Simulation summary

compound, space group, case, theory, remark, V/N [Å³ per atom], observed
lautite (CuAsS), Pnma, (001) plane strained biaxially by +2%, PET-OMAD-S (machine-learned potential), -, 19.2, "unstrained CuAsS (Pnma): volume 19.35 Å³/atom (298 K, diffraction)"
tetragonal TaNbN, P4/nmm, -, MACE-MPA-0 (machine-learned potential), -, 13.2, -
Pb2HfSnO6, P4/mmm, -, DFT-PBEsol, -, 13.7, -
indium(III) nitride, -, -1% [0001] uniaxial strain, GFN1-xTB (tight binding), -, 17.3, unstrained InN (P63mc): volume 15.39 Å³/atom (diffraction)
orthorhombic Nb2W3, Fmmm, (001) plane strained biaxially by +3%, DFT-PBEsol, -, 16.8, -
rhombohedral IGZO, R3m, (0001) plane strained biaxially by -1.2%, PET-OMat-S (machine-learned potential), -, 12.0, -
L12 Pt3Sn, Pm-3m, -, DFT-PBE, -, 16.7, volume 16.00 Å³/atom (diffraction)
monoclinic GaAl2As3, Cc, -, DFT-PBEsol, -, 22.9, -
trigonal GeV4C4Sn, P3m1, -, MACE-MPA-0 (machine-learned potential), -, 13.4, -
trigonal stannic oxide, P3121, (10-10) plane strained biaxially by -0.5%, CHGNet 0.3.0+D3(BJ) (machine-learned potential), -, 13.3, unstrained SnO2 (P42/mnm): volume 11.91 Å³/atom (diffraction)
trigonal GaAlN2, P3m1, -1.5% [1-100] uniaxial strain, DFT-PBEsol, -, 10.8, -
tetragonal Mg2In3As3, P4mm, -, MACE-MPA-0 (machine-learned potential), -, 22.8, -
tetragonal Sr2SmFe3O8, P4/mmm, -, PBE+U, -, 13.1, -
orthorhombic In2Al2P3As, Pmm2, -, GFN1-xTB (tight binding), -, 23.7, -
cubic niobium mononitride, Fm-3m, -, SCAN, -, 10.6, volume 10.52 Å³/atom (diffraction)
BaSrHf2O6, Amm2, -, DFT-PBEsol, -, 14.1, -
Ni2GeSi, P4/mmm, -, DFT (LDA), doubtful: it relaxed to a cell whose proportions differ from the given one's by over 8%, 11.7, -
Co3NiSi8, R-3m, at 20 GPa, PW91, -, 11.8, -
tetragonal CoAgAl2, P4/mmm, -, DFT (r2SCAN), -, 13.8, -
ZrTi2V2N5, Immm, +0.5% biaxial strain in the (001) plane, DFT-PBE, -, 9.9, -
monoclinic LaAsO3, P21/m, -, DFT-PBE, -, 14.5, -
Ga2B2N3P, Pmm2, at 2 GPa, rev-vdW-DF2, -, 12.5, -
orthorhombic Fe3CoB2, Fmm2, +2.4% [010] uniaxial strain, DFT-PBE, -, 9.0, -
cubic perovskite barium titanium oxide, -, -, SevenNet-0 (machine-learned potential), -, 13.1, volume 12.87 Å³/atom (diffraction)
Mo2S3Te, Imm2, +1.5% biaxial strain in the (010) plane, MACE-MPA-0+D3(BJ) (machine-learned potential), -, 19.9, -
Ga5AlN6, P3m1, -, DFT-PBEsol, -, 11.6, -
Ta2Br, C2/m, -, PW91, -, 19.7, -
Pd3Al, Pm-3m, -, WC, -, 14.4, -
R8 Ge, R-3, -, MACE-MPA-0 (machine-learned potential), -, 21.6, Ge (Fd-3m): volume 22.63 Å³/atom (diffraction)
monoclinic Cd3ZnSe2Te2, Cm, -2% [001] uniaxial strain, DFT-PBE, -, 30.9, -
chalcopyrite magnesium silicon nitride, -, +0.5% [001] uniaxial strain, MACE-MPA-0+D3(BJ) (machine-learned potential), -, 10.6, -
trigonal HgMgSe2, P3m1, pressurized to 1 GPa, DFT-PBE, -, 28.2, -